Compound; Symmetry; Theory; Bulk modulus [GPa]; observed
Be₂Si₂Bi₃Sb; C2; PET-OMAD-S (machine-learned potential); 51; -
hafnium tungsten oxide HfWO₄; I4₁md; DFT (PBEsol); 254; -
ZnCd3SSe2Te; P1; DFT (r2SCAN); 53; -
Pd-Zr compound PdZr₂; I4/mcm; DFT (PBEsol); 135; -
scheelite-type CaMoO4; I41/a; DFT (PBEsol); 82; bulk modulus 82 GPa (high-pressure X-ray diffraction)
ordered Zr₀.₅Ti₀.₅As; P6̄m2; PET-OMat-S (machine-learned potential); 118; -
magnesium zinc telluride Mg₃Zn₄Te₇; R3m; PET-OMat-S (machine-learned potential); 39; -
titanium zinc carbide Ti₆Zn₂C; P4/mmm; PET-MAD-S 1.6 (machine-learned potential); 122; -
GaNbO4; I-4; DFT (r2SCAN); 23; -
niobium tungsten sulfide NbWS₄; P2/m; r2SCAN+rVV10; 48; -
YRuIr; Imma; hybrid DFT (HSE06); 199; -
RbNaPH; P3m1; MACE-MPA-0 (machine-learned potential); 18; -